According to HSE, InAlAsSb in Pmm2 (on the lattice of InGaAsSb) has a theoretical smallest direct gap of 0.643 eV.

At the GGA-PBEsol level, ordered InP0.75As0.25 in R3m shows a cell parameter a of 4.194 Å, a lattice parameter c of 41.10 Å, a ρ of 4.990 g/cm3 and a mean NN distance of 2.555 Å.

According to GW (G0W0@PBEsol), ordered CdS0.5Se0.5 in P3m1 has a theoretical electronic band gap of 1.38 eV.

At the GGA-PBE level, InGa3N4 in P3m1 shows a c33 of 322.8 GPa, a c44 of 69.60 GPa, a Poisson's ratio from the Hill-averaged bulk and shear moduli of 0.270, an empirically predicted hardness H_V of 12.64 GPa, a polycrystalline longitudinal sound velocity of 6.564 km/s and a v_t (polycrystal) of 3.685 km/s.

According to GGA-PBEsol, manganese disulfide (MnS2) in Fd-3m has a cell parameter a of 9.374 Å, a ρ of 3.841 g/cm3 and a mean NN distance of 2.309 Å. Measurements on MnS2 (hauerite (pyrite type), Pa-3) find a density of 3.463 g/cm³ (natural mineral, specific gravity).

According to r²SCAN, Al2Y3 in P42/mnm (+2.4% [001] uniaxial strain) has an average DOS within approximately ±0.4 eV of the Fermi level of 1.025 states/eV per atom, an elastic strain energy of 2.610 meV atom⁻¹ and a uniaxial stress (tension positive) of 1.357 GPa.

At the GGA-PBE level, β-sodium disulfide in P63/mmc (under 4 GPa pressure) shows an average volume per atom of 20.0 Å³ per atom. In experiments on NaS (R-3m) at ambient pressure, the volume is 26.23 Å³/atom (diffraction).

At the MS2 level, a freestanding sheet of ZrSnSe2Te2 (isotropic in-plane strain of -1.2%) shows a work function φ of 5.51 eV.

At the GGA-PBE level, BaSrZr2O6 in P4/mmm (at 12 GPa) shows a theoretical electronic band gap of 3.37 eV.

According to r²SCAN, tantalum(V) oxide (Ta2O5) in Cmmm has an E − E(Pmm2) of -27.97 meV atom⁻¹.

According to GW (G0W0@PBE), 2H delafossite copper gallium oxide (+2% (0001) biaxial strain) has a theoretical smallest direct gap of 2.587 eV. As measured, unstrained CuGaO2 (Pna21) has a band gap of 1.47 eV (powder, diffuse reflectance absorption edge).

At the r2SCAN+rVV10 level, germanium diselenide (GeSe2) in Ibam (in the SiSe2 lattice) shows a m_h* (harmonic average over directions) of 1.404 mₑ.

According to SCC-DFTB (tight binding), Ag in Fm-3m (at 4.5 GPa) has a theoretical electronic band gap of 0.00 eV. Experiment gives Ag (Fm-3m) at ambient pressure a band gap of 0 eV (a metal, no gap).

At the r2SCAN+rVV10 level, AlInO3 in R3m (-3% (11-20) biaxial strain) shows a theoretical smallest direct gap of 3.314 eV.

At the GGA-PBEsol level, NiCoFe in Amm2 (+3% (001) biaxial strain) shows a net magnetization of 1.61 Bohr magnetons per atom. Experimentally, unstrained Fe0.3333Co0.3333Ni0.3333 (alloy, Fm-3m) has a saturation moment per atom of 1.7 μB (5 K, SQUID magnetometry).

At the GW (G0W0@PBEsol) level, scandium aluminate (ScAlO3) in P4/mbm shows a theoretical smallest direct gap of 4.276 eV.